First-principles data

According to LDA+U, trigonal H2CoO2 in P-3m1 (-0.5% biaxial strain parallel to (0001)) has a net moment of 0.6 μB/atom.
At the PBE level, tetragonal BaCaHf2O6 in I-42m (lattice fixed to that of SrCaHf2O6) shows a mean electron mass of 1.17 m_e.
According to rev-vdW-DF2, Zn3In2S6 in P3m1 (+1.5% uniaxial strain along [1-100]) has a volume of 22 Å³/atom. In the lab, unstrained Zn3In2S6 (P3m1) shows a volume of 22.29 Å³/atom (diffraction).
According to MACE-MPA-0+D3(BJ) (machine-learned potential), ScPb2NbO6 in P4/mmm (remark: without LO-TO splitting) has a top optical phonon of 734 cm-1.